{"formula": "B4Co2FeNi", "sg": "Pm, No. 6", "case": "P = 8 GPa", "xc": "DFT-PBE", "volume [Å³/atom]": 8}
{"formula": "CdGeTe4Tl2", "sg": "I-42m, No. 121", "case": "uniaxial strain ε = -2% along [001]", "xc": "DFT-PBEsol", "volume [Å³/atom]": 30, "observed": "unstrained CdGeTe4Tl2 (I-42m): volume 31.08 Å³/atom (175 K, diffraction)"}
{"formula": "CSi7", "sg": "Pm, No. 6", "xc": "DFT-r2SCAN", "volume [Å³/atom]": 17}
{"formula": "delafossite copper tantalum nitride", "sg": "R-3m, No. 166", "case": "uniaxial strain ε = -1% along [1-100]", "xc": "DFT-PBE", "volume [Å³/atom]": 13, "observed": "unstrained CuTaN2 (R-3m): volume 12.38 Å³/atom (293 K, diffraction)"}
{"formula": "AlFPbS2", "sg": "P4/mmm, No. 123", "xc": "revPBE", "volume [Å³/atom]": 18}
{"formula": "As2BaNi2", "sg": "C2/m, No. 12", "case": "+1.6% isotropic strain within the (001) plane", "xc": "PET-OMat-S (machine-learned potential)", "volume [Å³/atom]": 21}
{"formula": "AgAs", "sg": "P6_3/mmc, No. 194", "xc": "PET-OMAD-S (machine-learned potential)", "volume [Å³/atom]": 19}
{"formula": "AlAs2InN4", "sg": "P-4m2, No. 115", "xc": "DFT-PBE", "volume [Å³/atom]": 14}